{"compound": "Ga4 S2 Se1 Te1", "space_group": "Cm, No. 8", "method": "HSE06@PBE", "calculated smallest direct gap [eV]": 1.699}
{"compound": "tetradymite-type Sb2SeTe2", "space_group": "R-3m", "system": "sheet, 1 layer", "method": "HSE06", "ionization energy [eV]": 5.12}
{"compound": "Al3 Ga5 In2 N10", "space_group": "Pm, No. 6", "method": "AM05", "remark": "doubtful: it includes the strain energy of another functional's geometry", "energy of mixing from InAl4N5 and InGa4N5 in the R-3m structure [meV/atom]": 16.23}
{"compound": "ordered Ta0.5Nb0.5Ga3", "space_group": "C2/m, No. 12", "system": "(0 1 0) slab, film 7.7 angstroms in thickness", "method": "PBE", "work function [eV]": 4.26}
{"compound": "CuPt-ordered In0.5Al0.5P", "space_group": "R3m, No. 160", "system": "neutral P vacancy (next to 1 Al and 3 In), 28-atom supercell, referenced to the pure elements", "method": "MACE-MPA-0+D3(BJ) (machine-learned potential)", "formation energy [eV]": 1.77}
{"compound": "GeSi3O8", "space_group": "C2", "system": "Ga substituting for Si (site 1 of 2), 1 in 6", "method": "r²SCAN", "net spin moment of the cell [μB]": 1, "largest spin moment on one atom [μB]": 0.168}
{"compound": "ordered Zr0.75Ti0.25Li", "space_group": "I4mm, No. 107", "method": "PW91", "formation energy [eV/atom]": 0.10}
{"compound": "WC-type tantalum(IV) carbide", "system": "(11-20) slab, film 7.6 angstroms in thickness", "lab value": "TaC (phase not stated): mean surface energy = 1.29 J/m² (1373 K)", "method": "PBEsol", "remark": "doubtful: it includes the strain energy of another functional's geometry", "surface energy [J/m2]": 2.85}
{"compound": "PdPt", "space_group": "P4/nmm", "system": "(100) surface, 5.5 Å film", "method": "PET-OMAD-S (machine-learned potential)", "surface energy [J/m2]": 2.05}
{"compound": "orthorhombic tridymite (silicon(IV) oxide)", "space_group": "C222_1, No. 20", "lab value": "volume = 15.08 Å³/atom (diffraction)", "method": "non-SCC DFTB (tight binding)", "volume [Å³/atom]": 13.9}
{"compound": "Pb4SSe3", "space_group": "Pmmm", "method": "PBE", "calculated gap between filled and empty levels [eV]": 0.190}
{"compound": "Mo2 Nb1 S8 W1", "space_group": "P1, No. 1", "system": "neutral Nb-on-Mo antisite defect (site 1 of 2), simulation box of 24 atoms", "method": "GFN1-xTB (tight binding)", "density of states within about 0.4 eV of the Fermi level [states/eV per atom]": 0.417}
{"compound": "In4 S2 Se1 Te1", "space_group": "P3m1, No. 156", "system": "neutral In-on-S antisite defect (site 1 of 2), simulation box of 32 atoms", "method": "PBE+D4", "remark": "doubtful", "net spin moment of the cell [μB]": 0.385, "largest spin moment on one atom [μB]": 0.049}
{"compound": "ordered Cd0.2Zn0.8Se", "space_group": "I-4m2, No. 119", "system": "(1 0 0) slab, film 8.0 angstroms in thickness", "method": "LDA", "mean distance to the nearest neighbour [Å]": 2.397, "distance between the film's outermost nuclei [Å]": 6.564, "shortest distance between two atoms [Å]": 2.367}
{"compound": "ordered NbAs0.5P0.5", "space_group": "Imm2, No. 44", "system": "(0 1 0) slab, film 3.4 angstroms in thickness", "method": "PBEsol", "remark": "doubtful: it includes the strain energy of another functional's geometry", "surface energy [J/m2]": 2.11}
{"compound": "Co1 Cu2 Ni2", "space_group": "I4/mmm, No. 139", "system": "(1 1 0) slab, film 6.9 angstroms in thickness", "method": "EAM (force field)", "surface energy [J/m2]": 1.76}
{"compound": "lutetium sesquiselenide (Lu2Se3)", "space_group": "Immm, No. 71", "system": "(0 1 0) slab, film 5.5 angstroms in thickness", "method": "PBE0@PBE", "calculated band gap [eV]": 3.58}
{"compound": "Ge3 Ti5", "space_group": "P6_3/mcm, No. 193", "system": "neutral C at an interstitial site, supercell size: 32 atoms, chemical potential limit: Ti-rich", "method": "PBEsol", "formation energy [eV]": -2.22}
{"compound": "aluminium nitride (AlN)", "space_group": "Fm-3m, No. 225", "system": "(0 0 1) slab, film 10.1 angstroms in thickness", "lab value": "AlN (F-43m): smallest direct gap = 5.93 eV (film, spectroscopic ellipsometry)", "method": "PBE+D4", "calculated smallest direct gap [eV]": 3.564}
{"compound": "zinc-blende copper monobromide", "system": "(1 1 0) slab, film 8.1 angstroms in thickness", "method": "PBE", "electron affinity [eV]": 3.50}
{"compound": "tin(II) sulfate (SnSO4)", "space_group": "Pnma, No. 62", "system": "freestanding sheet, 1 ML", "method": "r2SCAN+rVV10", "calculated band gap [eV]": 4.80}
{"compound": "C5 W6", "space_group": "C2/m, No. 12", "system": "(0 1 0) slab, film 9.1 angstroms in thickness", "method": "PBEsol", "work function [eV]": 4.79}
{"compound": "Sn2SiGe5", "space_group": "Ima2", "method": "PBE", "volume [Å³/atom]": 26.4}
{"compound": "Mo1 Ti1", "space_group": "Cmmm, No. 65", "method": "EAM (force field)", "remark": "doubtful: it relaxed to a cell whose proportions differ from the given one's by over 8%", "volume [Å³/atom]": 16.5}